Calculated properties

Within r²SCAN, BaSrAl$_2$Ga$_2$O$_8$ in P-3, trigonal is found to have a calculated band gap E$_g$ of 4.34 eV. NiAu4 in I4/m was studied in WC (remark: doubtful: the average over energy may be far from the value at the Fermi level itself, and can even change the other way), where its electronic DOS in a window of about ±0.4 eV centered on the Fermi energy equals 0.774 states/eV per atom. Within r²SCAN, SrMgZnAl$_2$ in I-4m2, tetragonal is found to have an intrinsic resistivity at 300 K of 14.7 μΩ-cm. half-Heusler TaIrGe (biaxially strained by +2% in the (110) plane) was studied in PBEsol, where its wavenumber of the lowest-lying optical phonon at the Brillouin zone centre (negative if imaginary) equals 169.3 cm-1, its ε$_∞$ (isotropic average) equals 18.82 and its static refractive index n(0) averaged over directions equals 4.338. Within LDA (VWN), HfSeH$_2$ in R-3m, rhombohedral (biaxially strained by -3% in the (0001) plane) (remark: doubtful: the gap is so narrow that the bands may be crossed or inverted) is found to have a calculated direct band gap of 0.695 eV. Within HSE06, Mg2Cu3P in R-3m is found to have a heat of formation of -0.19 eV atom⁻¹. SrPtTeO6 in P312 (-1.5% biaxial strain in the (0001) plane) was studied in r2SCAN+D3(BJ) (remark: without LO-TO splitting), where its highest phonon wavenumber at q = 0 (without LO–TO splitting) equals 689 cm-1. Within PBEsol, Co$_2$ZrGe$_2$ in I4/mmm, tetragonal (biaxially strained by +1.6% in the (110) plane) is found to have an atomic volume of 14.5 Å³/atom. Sr2MnSeO6 in I4/m (on the lattice of Sr2MnTeO6) was studied in r²SCAN, where its net magnetic moment μ equals 0.30 Bohr magnetons per atom. NaO in Cmce, orthorhombic was studied in HSE06, where its calculated band gap E$_g$ equals 4.42 eV. Within r2SCAN-L, ZnSbSe in Pmn21 is found to have an electronic DOS in a window of about ±0.2 eV centered on the Fermi energy of 0.328 states/eV per atom. 3R-ZnIn$_2$S$_4$ (biaxially strained by +1% in the (0001) plane) was studied in r2SCAN+D3(BJ)-ATM, where its atomic volume equals 23.0 Å³/atom. In the lab, unstrained ZnIn2S4 (R3m) shows a volume of 22.65 Å³/atom (diffraction).